1. TaAl [Cmmm, no. 65]: MS2 (remark: doubtful: it includes the strain energy of another functional's geometry) formation energy -0.2 eV per atom [expt.: TaAl (phase not stated): formation enthalpy -19.2 kcal/mol (298 K)]
2. GeSnSe4, atomically thin sheet, in the unit cell of HfSnSe4: PW91 electron affinity 5.7 eV
3. 2H-CuInO2, +3% axial strain in the [0001] direction: AM05 volume 14 Å³ per atom [expt.: unstrained CuInO2 (R-3m): volume 13.60 Å³/atom (diffraction)]
4. Mg2Zn2SSe3 [P3m1, no. 156], under biaxial strain of +0.5% in the (0001) plane: PBEsol energy relative to the unstrained cell 0.314 meV/atom, mean in-plane stress, positive in tension 0.515 GPa
5. Ti3GeO8 [P2, no. 3]: PBEsol+U mean electron effective mass 1.37 electron masses
6. Co6CuAl [P4/mmm, no. 123]: PBE calculated band gap 0.0 eV
7. Nb2W2Mo [C2/m]: rSCAN calculated band gap 0.0 eV
8. IrCo2Cu2Al10 [P4mm, no. 99]: LDA calculated band gap 0.0 eV
9. tausonite (SrTiO3), +1% axial strain in the [001] direction: PBE density 4.946 g/cm³, mean distance to the nearest neighbour 2.134 Å, shortest distance from Ti to its first shell of neighbours 1.967 Å, longest distance from Ti to its first shell of neighbours 1.991 Å, mean transverse strain -0.234 % [expt.: unstrained SrTiO3 (Pm-3m): density 5.1 g/cm³ (synthetic, specific gravity)]
10. MgNiFe4O8 [R3m, no. 160]: PBEsol (remark: not the ground state; doubtful: the cell isn't fully relaxed) volume 10 Å³ per atom
11. GaSb3Se2Te4 [Cm, no. 8]: PBEsol density 6.382 g/cm³, mean distance to the nearest neighbour 2.805 Å, lattice constant a 19.75 Å, lattice constant b 4.108 Å, lattice constant c 7.179 Å, β of the conventional cell 99.67 °
12. Ti5W3C4 [R3m, no. 160], under biaxial strain of -1% in the (0001) plane: PET-MAD-S 1.6 (machine-learned potential) energy relative to the unstrained cell 2.935 meV/atom, mean in-plane stress, positive in tension -3.760 GPa
13. W3Ru2Si10 [C2/m, no. 12]: PBEsol formation energy -0.4 eV per atom
14. Sn2CGe [R3m, no. 160]: PBE (remark: doubtful) mean Fermi velocity 4.554 10⁵ m/s
15. TiNb4VN6 [Pmm2]: LDA calculated band gap 0.0 eV
16. TiWRu2 [P4/mmm, no. 123], under biaxial strain of -3% in the (001) plane: r2SCAN (remark: doubtful) energy relative to the unstrained cell 33.62 meV/atom
17. GaAlP2 [P-4m2, no. 115]: GFN1-xTB (tight binding) volume 22 Å³ per atom
18. ZrMoCN [P3m1, no. 156], +1.5% axial strain in the [0001] direction: PBEsol density of states within about 0.2 eV of the Fermi level 0.665 states/eV per atom, mean Fermi velocity 3.315 10⁵ m/s, energy relative to the unstrained cell 2.560 meV/atom, uniaxial stress, positive in tension 5.270 GPa
19. hexagonal diamond Sn [P63/mmc, no. 194]: PBE volume 37 Å³ per atom [expt.: Sn (I41/amd): volume 27.05 Å³/atom (diffraction)]
20. Hf2TaNbC4 [C2/m, no. 12], under biaxial strain of -1.5% in the (001) plane: PBE volume 12 Å³ per atom
21. orthorhombic TiNiSi [Pnma], +3% biaxial strain in the (001) plane, other dimensions held: PBEsol mean distance to the nearest neighbour 2.422 Å, shortest distance from Si to its first shell of neighbours 2.321 Å, longest distance from Si to its first shell of neighbours 2.675 Å
22. hcp Li [P63/mmc], +3.6% biaxial strain in the (11-20) plane, other dimensions held: AM05 calculated band gap 0.0 eV [expt.: unstrained Li (phase not stated): band gap 0 eV (a metal, no gap)]
23. BN [F-43m, no. 216], -1.5% axial strain in the [111] direction: PBE+D4 energy relative to the unstrained cell 4.316 meV/atom, uniaxial stress, positive in tension -15.45 GPa
24. HfWTi2O8 [Imm2, no. 44]: WC (remark: doubtful: it includes the strain energy of another functional's geometry) formation energy -2.9 eV per atom
25. ScCo6As4 [P-6m2, no. 187]: PBE net magnetic moment 0.1 μB per atom
26. WMoS2Te2 [P3m1]: rev-vdW-DF2 volume 21 Å³ per atom
27. TaW2MoS8 [Pmm2, no. 25], +1.6% axial strain in the [100] direction: GFN1-xTB (tight binding) calculated band gap 0.0 eV
28. TiVSiGe [Pmm2, no. 25], under biaxial strain of +3.6% in the (001) plane: LDA density of states within about 0.2 eV of the Fermi level 0.697 states/eV per atom
29. Y2ScInN4 [I-4m2, no. 119]: PBE0 calculated smallest direct gap 2.570 eV
30. InGa2AlSb4 [P1, no. 1], ordering with P1 symmetry, 60% of pairs unlike: PET-OMat-S (machine-learned potential) energy relative to the Cm order -0.130 meV/atom
31. SmO [F-43m, no. 216], external pressure of 12 GPa: PW91 net magnetic moment 3.0 μB per atom
32. natisite-type Li2TiGeO5, external pressure of 15 GPa: PBEsol lattice constant a 6.534 Å, lattice constant c 4.013 Å, density 4.155 g/cm³, mean distance to the nearest neighbour 1.768 Å, shortest distance from Ge to its first shell of neighbours 1.726 Å, longest distance from Ge to its first shell of neighbours 1.726 Å [expt.: Li2TiGeO5 (P4/nmm) at ambient pressure: a = 6.611, c = 4.437 Å (X-ray powder diffraction)]